First-principles data

formula	space group	experimental value	theory	cell volume per atom [Å^3/atom]
wurtzite InSb	P6₃mc	InSb (F-43m): volume = 34.12 Å³/atom (diffraction)	PBE	36
HfTiO₄	Pmc2₁	-	LDA	18